Crystal; Symmetry; Case; Theory; Result; observed
Fe₃Co₄Ni₅; Pmmm; -; DFT (PBE); volume per atom 11.1 Å³/atom; -
aluminium phosphate; I4̄; -; SevenNet-0 (machine-learned potential); structural energy difference relative to the P3221 form -9.42 meV per atom; -
CdHgZn2S4; P3m1; +2.4% biaxial strain in the (0001) plane; DFT (PBEsol); "E_strain 8.121 meV per atom; ⟨σ_∥⟩ (tension positive) 2.535 GPa"; -
L11 NiCu; R3̄m; +3% uniaxial strain parallel to [0001]; DFT (PBEsol); "cell length a 2.457 Å; lattice constant c 12.56 Å; mass density 9.267 g/cm^3; average nearest-neighbor distance ⟨d_NN⟩ 2.457 Å; min. Ni–1NN distance 2.457 Å; maximum first-shell Ni–neighbour separation r_max 2.529 Å"; -
ordered Hf₀.₇₅Ti₀.₂₅N; Pm3̄m; in the Hf₃ZrN₄ lattice; HSE06 hybrid DFT; computed VBM–CBM gap 0.00 eV; -
KNaSi7; P3m1; -; DFT (PBE); "mass density 2.364 g/cm^3; average nearest-neighbor distance ⟨d_NN⟩ 2.644 Å; cell length a 6.206 Å; lattice constant c 5.447 Å; average distance from the Si site to the atoms in its nearest-neighbour shell 2.847 Å"; -
ordered TiMo₀.₅W₁.₅Al₅; P4mm; -; DFT-LDA; "mass density 7.123 g/cm^3; average nearest-neighbor distance ⟨d_NN⟩ 2.683 Å; cell length a 3.793 Å; lattice constant c 16.41 Å; avg. NN distance at the Mo site (12 neighbors) 2.768 Å"; -
Ir2Cl3Br3; Pm; -; DFT-LDA; harmonic mean of the directional hole effective masses 2.594 m0; -
Sr₂RuNbO₆; I4/m; biaxially strained by -1.5% in the (001) plane; PBEsol+D3(BJ)-ATM; "electronic DOS in a window of about ±0.2 eV centered on the Fermi energy 0.324 states/eV per atom; spin polarization around the Fermi energy -74.37 %; highest spin magnetic moment among all atomic sites 0.561 μ_B; E_strain 5.840 meV per atom; ⟨σ_∥⟩ (tension positive) -5.281 GPa"; -
Co4N; Pm-3m; -; DFT-LDA; "electronic DOS in a window of about ±0.2 eV centered on the Fermi energy 1.421 states/eV per atom; spin polarization around the Fermi energy -76.78 %; highest spin magnetic moment among all atomic sites 1.868 μ_B"; Co4N (Pm-3m): ordered moment = 1.43 μB (film, for Co, 300 K, XMCD)
ordered Cd₀.₅Zn₀.₅Te; R3m; biaxially strained by -2% in the (0001) plane; HSE06@PBE; computed minimum vertical band gap 1.345 eV; -
Bi₅SbSe₆; P3m1; in the Bi₅SbTe₆ lattice; PBE+D3(BJ); "average nearest-neighbor distance ⟨d_NN⟩ 2.967 Å; average distance from the Se site to the atoms in its nearest-neighbour shell 3.013 Å"; -
PbAs2S4; Pnma; at 4 GPa; DFT (PBE); "maximum first-shell S–neighbour separation r_max 2.513 Å; change in cell volume -11.35 %"; -
GeHfO₄; Cmmm; -; LDA+U; conduction-band effective mass 0.33 m0; -
Ta₂Mo₄CN₅; P3m1; biaxially strained by -1% in the (0001) plane; DFT-LDA; electronic DOS in a window of about ±0.4 eV centered on the Fermi energy 0.375 states/eV per atom; -
Ti₂CdPb; I4/mmm; -; DFT (PBE); "mass density 8.702 g/cm^3; average nearest-neighbor distance ⟨d_NN⟩ 2.949 Å; cell length a 8.633 Å; lattice constant c 8.509 Å"; -